Calculated properties

ZnSnO3 (R32, No. 155) (keeping the ZnPbO3 lattice) was studied in HSE06, where its calculated band gap Eg equals 2.70 eV. Measurements on unstrained ZnSnO3 (R-3) find a band gap of 3.7 eV (powder, optical absorption).
HfSnS3Se (Pm, No. 6) was studied in Hartree-Fock, where its calculated band gap Eg equals 6.48 eV.
C10H8N2 (P21/c) (+3% uniaxial strain along [001]) was studied in rVV10, where its calculated band gap Eg equals 3.02 eV.
C26H26Cl2N2S3 (P-1, No. 2) was studied in r²SCAN+D3(BJ), where its calculated band gap Eg equals 1.09 eV.
Within AM05, Sc3GaAl2N6 (Cm, No. 8) (-1.6% [001] uniaxial strain) is found to have a calculated band gap Eg of 2.23 eV.
MnTiF6 (P-1, No. 2) (under biaxial strain of -3% in the (010) plane) was studied in BLYP, where its calculated band gap Eg equals 1.19 eV.
TaCuAl (Imma, No. 74) was studied in r2SCAN, where its calculated band gap Eg equals 0.00 eV.
C8H7Cl4N2O2 (P21/m, No. 11) (at p = 4.5 GPa) was studied in r²SCAN+D3(BJ), where its calculated band gap Eg equals 0.00 eV.
Within r2SCAN, SrMnSO6 (P312, No. 149) is found to have a calculated band gap Eg of 1.93 eV.
RbMgCrI6 (P312, No. 149) was studied in HSE06, where its calculated band gap Eg equals 2.21 eV.
Within HSE06, scheelite SrWO4 is found to have a calculated band gap Eg of 6.09 eV.
Cs2UO4 (I4/mmm, No. 139) (under biaxial strain of +2.25% in the (001) plane) was studied in PBE0+SOC (remark: doubtful: the k-points may have missed a band edge, or a crossing of bands), where its calculated band gap Eg equals 3.92 eV.